With RPBE, we obtain for Pt3Au/Rh/Pd(111) under −2% strain a d-band centre of -2.45 eV, a lowest exchange energy with the second layer of 0.17 eV and a height of OH above the scaling line of 0.24 eV. With the study of a defect (r2SCAN, against HSE06's band edges), we obtain for interstitial H in Y2ZrSe5 in Pnma a defect's formation energy in mid-gap, under the growth that favours it of 1.62 eV and a formation energy of interstitial H⁺ at the valence-band top of 0.81 eV. With DFT (PBE), we obtain for the HO–Si(NH)(O)–CH2–Si–H dimer under +2% strain a strain and crowding energy of 0.58 eV per dimer and an ionisation energy of 3.89 eV. Calculations on BaPd2Ge2 in I4/mmm, #139 with r2SCAN+rVV10 yield an energy of formation of -0.69 eV/atom. With VASP (tuned hybrid, single points), we obtain for a single hole in the rutile polymorph of SnO2 subjected to −2.5% and +2% strains a self-trapping energy of 0.281 eV, a hopping barrier of 0.351 eV and an optical depth of 1.81 eV. With r2SCAN+rVV10, we obtain for MgHf2(0001) in P-3m1, #164 a work function of 4.32 eV. With DFT (r2SCAN), we obtain for ZrPt5GaAl in I4mm, #107 an energy of formation of -0.97 eV/atom. With DFT (PBE), we obtain for MoAlB MAB phase an energy of formation of -0.45 eV/atom. When MoAlB (Cmcm) is measured, the formation enthalpy is -132 kJ/mol (layered orthorhombic MoAlB, ceramic, 298 K, thermal analysis and calorimetry with literature data for MoB and Al). Calculations on HfSiS(001) in P4/nmm, #129 with r2SCAN+rVV10 yield a surface energy of 0.60 J/m2. With DFT (r2SCAN), we obtain for cubic barium fluoride(111) a surface energy of 0.35 J/m2. When it is measured, the surface energy is 0.28 J/m² ((111) face, cleavage). With r2SCAN+rVV10, we obtain for SnICl in P4/nmm, #129 a density of 5.33 g/cm³, an energy above competing phases of 53 meV/atom and a cohesive energy of 2.91 eV/atom. Calculations on Si: silicon with 3 H added and 1 Si removed, in charge state +1, structure 5aecdb with our DFT code (PBEsol) yield an energy from the start of -2.94 eV. With DFT (PBE), we obtain for AcPt(211) in Pm-3m, #221 a work function of 2.72 eV. With r2SCAN+rVV10, we obtain for ScTaF8 in Pm-3m, #221 a net moment of 0.00 μB/atom. Calculations on 10^20.56 cm⁻³ Be-doped GaSb from growth at 700 °C and anion share 0.6 with our DFT code (r2SCAN) yield an acceptor level of 0.00997 eV and a log10 of the solubility per cm³ of 20.46. Calculations on Ca3Pb2Bi2O12 in R-3, #148 with r2SCAN+rVV10 yield a calculated band gap of 1.74 eV. Calculations on HgInGaS4 in I-4, #82 with G0W0@r2SCAN yield a calculated band gap by G0W0 of 2.68 eV. As measured, HgInGaS4 (phase not stated) has a band gap of 2.3 eV (hexagonal). Calculations on barium arsenide in Cmcm, #63 with r2SCAN+rVV10 yield a net moment of 0.00 μB/atom. Calculations on the (001) surface of CsCaNi4As4 in P4/mmm (another cut, no spin) with DFT (PBE) yield a surface energy of 0.42 J/m2. With r2SCAN+rVV10, we obtain for CdF2 in P-3m1 an energy of formation of -2.39 eV/atom. Experimentally, CdF2 (Fm-3m) has a formation enthalpy of -700 kJ/mol (298 K, thermochemical tables). With PET-MAD corrected by r2SCAN, by classical dynamics, we obtain for perovskite rubidium calcium hydride (element: H, temperature: 600, vacancies: 2) an activation energy of H's diffusion with 2% of its sites empty, in dynamics under a potential corrected by DFT of 0.43 eV. With PET-MAD, on a structure that it relaxed and DFT didn't, we obtain for Re2RuOs2(100) in Ama2, #40 an adsorption energy of H by a learned potential, which relaxed the structure of -0.64 eV, an adsorption energy of N by a learned potential, which relaxed the structure of -1.37 eV and an adsorption energy of H less that of N by a learned potential, which relaxed the structure of 0.73 eV. With r2SCAN+rVV10, we obtain for calcium scandium silicate in Ia-3d, #230 a net moment of 0.00 μB/atom. With DFT (r2SCAN), we obtain for PdTlPb in Fmmm a net moment of 0.00 μB/atom.